{"formula": "Au2CNa4Se", "sg": "Amm2", "case": "tellurium on the selenium site, sublattice concentration 1/4", "xc": "DFT-LDA", "remark": "doubtful: it includes the strain energy of another functional's geometry", "substitution energy [eV]": 0.64}
{"formula": "Na2PtC2", "sg": "P-3m1", "case": "neutral Na interstitial, 30-atom cell, from the pure elements", "xc": "DFT (PBEsol)", "remark": "doubtful: it includes the strain energy of another functional's geometry", "formation energy [eV]": -0.47}
{"formula": "Ni3Ta", "sg": "Pmmn", "case": "(100) face, d_slab = 6.4 Å", "xc": "DFT (PBEsol)", "density of states within about 0.2 eV of the Fermi level [states/eV per atom]": 0.458}
{"formula": "CdF3H3Ti", "sg": "Pmmm", "case": "oxygen on the fluorine site (1-fold site), 8.33% O doping", "xc": "DFT (PBEsol)", "remark": "doubtful: the run may have ended in a false, metastable or unconverged electronic or spin state", "density of states within about 0.4 eV of the Fermi level [states/eV per atom]": 0.123, "spin polarisation near the Fermi level [%]": 25.56, "net spin moment of the cell [μB]": 0.651, "largest spin moment on one atom [μB]": 0.285}
{"formula": "Al3Cu", "sg": "Pm-3m", "case": "(111) face, d_slab = 9.0 Å", "xc": "DFT-LDA", "density of states within about 0.2 eV of the Fermi level [states/eV per atom]": 0.383}
{"formula": "FeRu2V", "sg": "Fm-3m", "case": "tantalum on the vanadium site, sublattice concentration 1/8", "xc": "MACE-MPA-0 (machine-learned potential)", "substitution energy [eV]": -0.14}
{"formula": "C", "sg": "R-3m", "case": "sheet, 1 layer", "xc": "DFT-LDA", "cleavage energy [J/m2]": 0.15}
{"formula": "Hf4ZrC5", "sg": "C2/m", "case": "(100) surface, 14.1 Å film", "xc": "PET-MAD-S 1.6 (machine-learned potential)", "surface energy [J/m2]": 4.05}
{"formula": "CdLi2Pd", "sg": "Fm-3m", "xc": "LAK", "density of states within about 0.4 eV of the Fermi level [states/eV per atom]": 0.250}
{"formula": "In2PAs", "sg": "R-3m", "case": "(11-20) surface, 9.8 Å film", "xc": "MS2", "density of states within about 0.2 eV of the Fermi level [states/eV per atom]": 0.512}
{"formula": "hcp Ag", "sg": "P63/mmc", "case": "(0001) surface, 9.6 Å film", "xc": "AM05", "density of states within about 0.2 eV of the Fermi level [states/eV per atom]": 0.364}
{"formula": "InTe (indium monotelluride)", "sg": "P63/mmc", "case": "2D sheet, N = 3 layers", "measured": "InTe (P63/mmc): band gap = 1.8 eV (film, 2 layers, scanning tunnelling spectroscopy)", "xc": "r2SCAN+rVV10", "calculated band gap [eV]": 0.93}
{"formula": "Cd4MgO6Zn", "sg": "Cm", "xc": "SevenNet-l3i5 (machine-learned potential)", "shear modulus (Hill average) [GPa]": 25.65, "Young's modulus (Hill average) [GPa]": 71.07, "highest zone-centre vibration of the computed cell [cm⁻¹]": 505.5, "energy of mixing from Mg5ZnO6 and ZnCd5O6 in the P31m structure [meV/atom]": -1.481, "Poisson's ratio (Hill average)": 0.385, "longitudinal speed of sound in a polycrystal [km/s]": 4.896}
{"formula": "GeO4Si", "sg": "P-421m", "xc": "vdW-DF", "calculated widest gap near the Fermi level [eV]": 2.945, "calculated gap between filled and empty levels [eV]": 2.945}
{"formula": "AuCdLi2", "sg": "Fm-3m", "case": "neutral cadmium-on-gold antisite, 32-atom cell, μi = μi(pure element)", "xc": "DFT (r2SCAN)", "formation energy [eV]": 0.90}
{"formula": "CN3Nb2V2", "sg": "Imm2", "xc": "DFT (r2SCAN)", "remark": "doubtful", "density of states within about 0.4 eV of the Fermi level [states/eV per atom]": 0.423}
{"formula": "tetragonal zirconium dioxide", "case": "(100) face, d_slab = 10.8 Å", "measured": "ZrO2 (tetragonal, P42/nmc): mean surface energy = 0.9 J/m² (powder, nanostructure, surface enthalpy, nanocrystalline, area from XRD crystallite size, oxide melt solution calorimetry)", "xc": "DFT (PBE)", "remark": "doubtful: it includes the strain energy of another functional's geometry", "surface energy [J/m2]": 0.93}
{"formula": "Sc2CN", "sg": "P4/mmm", "case": "(110) surface, 9.2 Å film", "xc": "DFT (PBE)", "density of states within about 0.2 eV of the Fermi level [states/eV per atom]": 0.509}
{"formula": "Al5Ga", "sg": "C2/m", "xc": "DFT (PBEsol)", "calculated band gap [eV]": 0.00}
{"formula": "Al3As2Sb", "sg": "Cmc21", "xc": "DFT (PBEsol)", "remark": "doubtful", "mean electron effective mass [m_e]": 0.30}
{"formula": "Ga2SeTe", "case": "neutral vacancy on the tellurium sublattice (site 3 of 3) in a sheet, 36-atom cell, μi = μi(pure element)", "xc": "PET-MAD-S 1.6 (machine-learned potential)", "formation energy [eV]": 2.49}
{"formula": "AlN5Sc4", "sg": "C2/m", "case": "(110) face, d_slab = 8.8 Å", "xc": "WC", "remark": "doubtful: it includes the strain energy of another functional's geometry", "surface energy [J/m2]": 2.90}
{"formula": "Br12Ir2MnTi", "sg": "C2", "xc": "hybrid DFT (HSE06)", "largest spin moment on one atom [μB]": 4.523}
{"formula": "GeSiSn2", "sg": "R3m", "case": "neutral silicon-on-germanium antisite, supercell size: 28 atoms", "xc": "DFT (PBE)", "mean outward shift of the defect site's first shell of neighbours [Å]": -0.060, "largest shift of a host atom [Å]": 0.064}